According to HSE06@PBE, Ga2CS [P3m1] (+3.6% biaxial strain in the (10-10) plane) has a computed smallest direct gap of 1.693 eV. According to PBE+U, monoclinic Sr$_3$FeTa$_2$O$_9$ [C2, no. 5] has a V/N of 13 Å^3/atom. According to HSE03, a 2D form of CoIrCl$_6$ has a CBM depth below vacuum of 5.1 eV. Measurements on LiCaAlF6 (P-31c) find a volume of 11.63 Å³/atom (diffraction). At the PBEsol level, trigonal LiCaAlF$_6$ [P$\bar{3}$1m, no. 162] shows a V/N of 12 Å^3/atom. According to PBEsol, hexagonal Cd$_2$SSe [P6$_3$mc, no. 186] (remark: without LO-TO splitting) has a highest-frequency Γ mode without LO–TO splitting of 288 cm-1. At the GFN1-xTB (tight binding) level, rutile TiO$_2$ (+1.5% [001] uniaxial strain, lateral dimensions fixed) shows a strain energy E$_s$ of 1.988 meV atom⁻¹ and a longitudinal stress in uniaxial tension (+) or compression (−) of 4.456 GPa. At the PBEsol level, hexagonal HfZrN$_2$ [P$\bar{6}$m2, no. 187] (+2.4% (0001) biaxial strain, out-of-plane dimension fixed) shows a D(E) averaged from about 0.2 eV below to about 0.2 eV above E$_F$ of 0.254 states/eV per atom, a strain energy E$_s$ of 26.25 meV atom⁻¹ and an average in-plane stress (σ$_{xx}$ + σ$_{yy}$)/2 (tensile > 0) of 14.94 GPa. According to HSE06@PBE, Al4SbAs3 [Pmm2] has a computed smallest direct gap of 1.470 eV. According to PET-MAD-S 1.6 (machine-learned potential), tetragonal ThCu$_2$Ge$_2$ [P4/nmm, no. 129] has a stiffness matrix element C44 of 30.14 GPa, a Voigt-Reuss-Hill Poisson ratio ν$_{VRH}$ of 0.350, a polycrystalline longitudinal sound velocity of 4.113 km/s, a polycrystalline shear wave velocity of 1.973 km/s and a Debye temperature from elastic constants of 254.5 K. According to PBEsol, trigonal Ge$_5$Si$_3$ [P3m1, no. 156] (+2.4% [1$\bar{1}$00] uniaxial strain) has a cell length a of 3.999 angstrom, a lattice constant c of 12.86 angstrom, a density ρ of 4.233 g/cc, an average distance from each atom to its closest neighbor of 2.405 angstrom, a shortest Ge–neighbor distance in the first coordination shell of 2.390 angstrom and a maximum distance from Ge to its first-shell neighbors of 2.471 angstrom. According to vdW-DF-cx, hexagonal HfW$_3$C$_2$ [P6$_3$/mmc, no. 194] (remark: without LO-TO splitting) has a highest-frequency Γ mode without LO–TO splitting of 687 cm-1. At the LAK level, orthorhombic TiMoSi$_4$ [Amm2, no. 38] (remark: doubtful: it includes the strain energy of another functional's geometry) shows a formation energy from the elements of -0.2 eV/atom. Experiment gives SnO2 (rutile, P42/mnm) a band gap of 3.8 eV (powder, UV-vis-NIR diffuse reflectance). According to PBEsol, hexagonal SnO$_2$ [P6$_2$22, no. 180] has a computed bandgap energy of 2.0 eV. According to revPBE, rhombohedral Hf$_3$Si$_3$N$_8$ [R3, no. 146] ([0001], [1$\bar{1}$00] shear strain component = +3.38%) (remark: doubtful: the k-points may have missed a band edge, or a crossing of bands) has an electron effective mass of 1.05 m_0. According to PBEsol, rhombohedral RbLaS2 [R-3m, no. 166] (-0.8% strain applied along the [0001] axis) (remark: without LO-TO splitting) has a highest-frequency Γ mode without LO–TO splitting of 239 cm-1. According to r2SCAN, Ta2TiC3 [Immm] (-1.5% biaxial strain in the (010) plane) has a D(E) averaged from about 0.2 eV below to about 0.2 eV above E$_F$ of 0.285 states/eV per atom. In the lab, NiF2 (P42/mnm) shows a density of 4.7 g/cm³ (298 K) and a = 4.65, c = 3.08 Å (rutile). At the PBEsol level, rutile NiF2 [P42/mnm] shows a density ρ of 4.920 g/cc, an average distance from each atom to its closest neighbor of 1.983 angstrom, a cell length a of 4.633 angstrom, a lattice constant c of 3.040 angstrom and a mean Ni-site bond distance (CN = 6) of 1.991 angstrom. According to r2SCAN, rhombohedral KBiO$_2$ [R$\bar{3}$m, no. 166] has an electron effective mass of 0.37 m_0. Measurements on ZrRu (Pm-3m) find a = 3.25 Å (CsCl type). According to PBE, B2 ZrRu has a density ρ of 9.116 g/cc, an average distance from each atom to its closest neighbor of 2.834 angstrom, a cell length a of 3.272 angstrom and a mean Zr-site bond distance (CN = 8) of 2.834 angstrom. In the lab, Cu2HgGeTe4 (tetragonal, I-42m) at ambient pressure shows a density of 6.743 g/cm³ (calculated from X-ray cell). In the lab, Cu2HgGeTe4 (I-42m) at ambient pressure shows a = 6.11 Å. According to PBEsol, tetragonal Cu$_2$HgGeTe$_4$ [I$\bar{4}$2m, no. 121] (at 4 GPa) has a cell length a of 6.030 angstrom, a lattice constant c of 11.63 angstrom, a density ρ of 7.150 g/cc, an average distance from each atom to its closest neighbor of 2.539 angstrom and a mean Hg-site bond distance (CN = 4) of 2.767 angstrom. At the HSE06@PBE level, tetragonal SnMgO$_2$ [P4mm, no. 99] shows a computed bandgap energy of 2.5 eV. At the HSE06@PBE level, Li3MoF6 [Fm-3m] (at 15 GPa) shows a largest atomic spin magnetic moment of 2.397 μ_B. According to PBE, CsCl-type RbI [Pm$\bar{3}$m, no. 221] (+2% (001) biaxial strain, out-of-plane dimension fixed) has a strain energy E$_s$ of 3.622 meV atom⁻¹ and an average in-plane stress (σ$_{xx}$ + σ$_{yy}$)/2 (tensile > 0) of 0.589 GPa. According to PBEsol, orthorhombic SrSi$_6$N$_8$ [Imm2, no. 44] has a static dielectric constant of 14. At the LDA level, hexagonal WMoBi$_2$I$_2$ [P$\bar{6}$m2, no. 187] shows a D(E) averaged from about 0.2 eV below to about 0.2 eV above E$_F$ of 1.146 states/eV per atom. According to LDA, hexagonal ScRh$_5$ [P6/mmm, no. 191] has a D(E) averaged from about 0.2 eV below to about 0.2 eV above E$_F$ of 1.351 states/eV per atom. According to PET-OMat-S (machine-learned potential), cubic Tl$_2$InBiF$_6$ [Fm$\bar{3}$m, no. 225] (remark: without LO-TO splitting) has a highest-frequency Γ mode without LO–TO splitting of 426 cm-1. According to PBEsol, rhombohedral Fe$_2$BiAsO$_6$ [R3, no. 146] (+3% (0001) biaxial strain, out-of-plane dimension fixed) has an average distance from each atom to its closest neighbor of 1.918 angstrom, a shortest Bi–neighbor distance in the first coordination shell of 2.259 angstrom and a maximum distance from Bi to its first-shell neighbors of 2.700 angstrom. At the PBEsol level, trigonal Ga$_2$AlAs$_3$ [P3m1, no. 156] (+2.4% (0001) biaxial strain, out-of-plane dimension fixed) shows a directional harmonic mean hole mass ⟨1/m$_h$*⟩⁻¹ of 0.146 m_0, a strain energy E$_s$ of 13.19 meV atom⁻¹ and an average in-plane stress (σ$_{xx}$ + σ$_{yy}$)/2 (tensile > 0) of 3.788 GPa. According to rev-vdW-DF2, a sheet of GeS has a computed smallest direct gap of 1.696 eV. At the WC level, B2 HfPt [Pm-3m] shows a D(E) averaged from about 0.2 eV below to about 0.2 eV above E$_F$ of 0.779 states/eV per atom and a ⟨v$_F$⟩ of 6.473 10⁵ m/s. In experiments on unstrained LiPb (Pm-3m), the volume is 21.84 Å³/atom (diffraction). At the PET-MAD-S 1.6 (machine-learned potential) level, β-LiPb [Pm$\bar{3}$m, no. 221] (-1.2% [110] uniaxial strain) shows a V/N of 22 Å^3/atom.